When CuFeS2 [I-4, No. 82] (+4.5% uniaxial strain along [001], other dimensions held) is calculated with DFT-PBEsol, the density of states within about 0.2 eV of the Fermi energy is 0.296 states/eV per atom, the maximum local spin moment is 2.924 Bohr magnetons and the longitudinal stress in uniaxial tension (+) or compression (−) is 4.419 GPa. In experiments on unstrained CuFeS2 (I-42d), the ordered moment is 3.85 μB (for Fe).
When MoPt2-type VNi2 (+1.5% shear strain between [010] and [100]) is calculated with DFT-r2SCAN, the density of states within about 0.2 eV of the Fermi energy is 0.819 states/eV per atom, the average Fermi velocity is 3.620 10⁵ m/s, the total energy per atom referenced to zero strain is 1.123 meV/atom and the shear stress τ is 2.159 GPa.
When Ca2Zn4AlSi3 [C222] is calculated with DFT-r2SCAN (remark: doubtful), the density of states within about 0.2 eV of the Fermi energy is 0.199 states/eV per atom.
When MnFeCo3PtNi2 [P2/m, No. 10] is calculated with TM, the density of states within about 0.2 eV of the Fermi energy is 0.910 states/eV per atom, the near-EF spin polarization is -34.84 % and the maximum local spin moment is 3.132 Bohr magnetons.
We ran HSE06+D3(BJ) on 1T-NbS2 [P-3m1, No. 164] (-1% uniaxial strain along [0001]) and found that its density of states within about 0.2 eV of the Fermi energy is 0.463 states/eV per atom and its average Fermi velocity is 6.225 10⁵ m/s.
When FeCu7 [I4/mmm] (on the lattice of FePd7) is calculated with HSEsol, the density of states within about 0.2 eV of the Fermi energy is 0.221 states/eV per atom, the near-EF spin polarization is 3.42 % and the maximum local spin moment is 3.626 Bohr magnetons.
We ran revTPSS on ZrIr2Au [P4/mmm, No. 123] (+1% uniaxial strain along [001]) and found that its density of states within about 0.2 eV of the Fermi energy is 0.768 states/eV per atom and its average Fermi velocity is 3.311 10⁵ m/s.
We ran DFT-r2SCAN on Ir3CuAl6 [P3m1, No. 156] and found that its density of states within about 0.2 eV of the Fermi energy is 0.379 states/eV per atom.
When Sr2ZrTaO6 [Fm-3m] (-1% uniaxial strain along [110]) is calculated with HSE12s, the density of states within about 0.2 eV of the Fermi energy is 0.181 states/eV per atom.
We ran r2SCAN+D3(BJ) on 1T-SiTe2 (-2.4% uniaxial strain along [1-100]) and found that its density of states within about 0.2 eV of the Fermi energy is 0.367 states/eV per atom, its average Fermi velocity is 5.383 10⁵ m/s, its total energy per atom referenced to zero strain is 2.446 meV/atom and its longitudinal stress in uniaxial tension (+) or compression (−) is -1.090 GPa.
We ran DFT-HSE06 on Nb2PtLi3 [Pmm2, No. 25] (on the lattice of Nb2PtPd3) and found that its density of states within about 0.2 eV of the Fermi energy is 0.357 states/eV per atom.
When hexagonal close-packed Li is calculated with HSE12s, the density of states within about 0.2 eV of the Fermi energy is 0.436 states/eV per atom, the average Fermi velocity is 9.071 10⁵ m/s, the isotropic shear modulus μ (Hill approximation) is 5.58 GPa, the isotropic Young's modulus in the Voigt–Reuss–Hill (VRH) scheme is 14.67 GPa, the elastic modulus C11 is 23.12 GPa and the elastic modulus C12 is 12.77 GPa. As measured, Li (Im-3m) has a shear modulus of 2.83 GPa (acoustic pulse-echo) and a Young's modulus of 12 GPa.
When ordered Co2Ge0.5Si0.5 [P4/mmm, No. 123] (on the lattice of Pt4GeSi) is calculated with DFT-PBEsol, the density of states within about 0.2 eV of the Fermi energy is 1.874 states/eV per atom, the near-EF spin polarization is -75.37 % and the maximum local spin moment is 0.928 Bohr magnetons.
When Ti2V3Fe [R-3m] is calculated with DFT (LDA), the density of states within about 0.2 eV of the Fermi energy is 0.829 states/eV per atom.
When CoAg [P3m1] (on the lattice of CoCu) is calculated with DFT-PBEsol, the density of states within about 0.2 eV of the Fermi energy is 0.615 states/eV per atom, the average Fermi velocity is 4.282 10⁵ m/s, the near-EF spin polarization is -52.57 %, the maximum local spin moment is 1.483 Bohr magnetons, the magnetocrystalline anisotropy energy (MAE, easy axis positive) is 0.094 meV/atom and the MCA energy density (+ easy axis, − easy plane) is 1.394 MJ/m³.
When AgNi3Al4 [P4/mmm, No. 123] is calculated with DFT-HSE06, the density of states within about 0.2 eV of the Fermi energy is 0.231 states/eV per atom.